Within WC, Zr3Nb5Pd2 (space group Amm2) is found to have a DOS within ~0.4 eV of EF of 1.161 states/eV per atom.

rhombohedral Ru (space group R-3m, rhombohedral) was studied in SOGGA, where its lowest zone-centre optic mode frequency (negative when imaginary) equals 138.1 cm-1.

cubic ordered Nb3Te0.5Se0.5 (space group Pm-3, cubic) was studied in HSE12s+SOC, where its calculated band gap equals 0.00 eV.

rhombohedral NaTaN2 (sodium tantalum nitride) (space group R-3m, rhombohedral) (at 5 GPa) was studied in DFT (r2SCAN), where its (V − V0)/V0 equals -3.305 %.

Al5P2AsSb2 (space group R3m) was studied in PET-OMat-S (machine-learned potential), where its heat of formation equals -0.34 eV atom⁻¹.

Within hybrid DFT (HSE06), Nb4CuGa (space group I422) (remark: without LO-TO splitting) is found to have a top zone-centre optical mode of 288 cm-1.

orthorhombic BiFe2SbO8 (space group Immm, orthorhombic) was studied in hybrid DFT (HSE06) (remark: doubtful: two programs disagree under PBEsol), where its shortest center-to-vertex distance in the Fe coordination polyhedron equals 2.003 Å.

Sr4CdCuP2As2 (space group Pm) was studied in MACE-MPA-0 (machine-learned potential), where its lowest zone-centre optic mode frequency (negative when imaginary) equals 40.98 cm-1.

Within WC, tetragonal AgAlTe2 (silver aluminum telluride) (space group P42/m, tetragonal) is found to have an electron effective mass of 1.10 m0.

cubic Mg-Hf-Au compound MgHfAu2 (space group Fm-3m, cubic) was studied in DFT (r2SCAN), where its density equals 13.56 g/cm³, its mean NN distance equals 2.874 Å, its lattice constant a equals 6.637 Å and its Au-site bond length averaged over the 8 nearest neighbours equals 2.874 Å.

Within HSE06+BSE, rhombohedral ordered LaIn0.5Ga0.5O3 (space group R-3, rhombohedral) is found to have a RI at 589 nm (incl. excitons) of 2.125.

Within rVV10, monoclinic Pt2TiS2Se4 (space group C2/m, monoclinic) is found to have a heat of formation of -0.64 eV atom⁻¹.

Within WC, monoclinic SrPb2SnTe4 (strontium lead tin telluride) (space group P2/m, monoclinic) is found to have a calculated min. direct gap of 0.612 eV.

monoclinic ordered Cs1.5K0.5AuAs (space group Pm, monoclinic) was studied in DFT (r2SCAN), where its density equals 5.742 g/cm³, its mean NN distance equals 3.060 Å, its lattice constant a equals 6.472 Å, its cell length b equals 6.697 Å, its c-axis lattice parameter equals 6.947 Å and its conventional-cell β equals 109.5 °.

Experiment gives Ba2H3Br (P-3m1) a volume of 21.56 Å³/atom (diffraction). trigonal Ba2H3Br (space group P-3m1, trigonal) was studied in DFT (PBEsol), where its volume equals 20.7 Å^3/atom.

Within DFT-LDA, tetragonal MgCuAgSiSe4 (space group I-4, tetragonal) is found to have a volume of 22.6 Å^3/atom.